Calculated properties

Within DFT (r2SCAN), RbCeS2 [R-3m, No. 166] is found to have a volume of 30.2 Å³/atom. Experiment gives it a volume of 29.77 Å³/atom (293 K, diffraction).

2H-MoTe2 (applied [1-100]–[0001] shear of +3%) was studied in r2SCAN+rVV10, where its calculated band-gap energy equals 0.87 eV. In experiments on unstrained MoTe2 (2H, P63/mmc), the band gap is 1.0 eV.

Within DFT (r2SCAN), chalcopyrite AgAlS2 (+1.2% (110) biaxial strain) is found to have a min. optical phonon freq. at Γ (imag. as negative) of 37.01 cm-1.

ordered Mg0.25Hg0.75O [Pmmm, No. 47] was studied in MACE-MPA-0 (machine-learned potential) (remark: doubtful: it relaxed to a cell whose proportions differ from the given one's by over 8%), where its min. optical phonon freq. at Γ (imag. as negative) equals -112.5 cm-1.

Within GW (G0W0@r2SCAN), ordered MgSe0.5Te0.5 [I-42d, No. 122] ((100)-plane biaxial strain: +1.5%, cell clamped out of plane) is found to have a calculated minimum vertical band gap of 3.832 eV.

Within PBEsol+DMFT, half-Heusler ZrRhSb is found to have a calculated band-gap energy of 1.11 eV.

Ba2AgPO6 [I4/m] was studied in SevenNet-l3i5 (machine-learned potential) (remark: doubtful: it relaxed to a cell whose proportions differ from the given one's by over 8%), where its volume equals 13.3 Å³/atom.

AgInGeTe4 [I-4] was studied in DFT (r2SCAN), where its Debye temperature (elastic) equals 152.5 K.

Within hybrid DFT (HSE06), Cs2Na2TiTe4 [C222, No. 21] is found to have a calculated band-gap energy of 2.18 eV.

Within PET-OMat-S+D3(BJ) (machine-learned potential), SrMg5N2Sb2 [I4/mmm] is found to have a volume of 18.0 Å³/atom.

LaIn2AuO6 [P-1, No. 2] was studied in MACE-MPA-0 (machine-learned potential), where its ΔEf equals -1.78 eV per atom.

Within PET-MAD-S 1.6+D3(BJ) (machine-learned potential), NOCl [P21/c, No. 14] (4 GPa) is found to have a min. optical phonon freq. at Γ (imag. as negative) of 71.64 cm-1.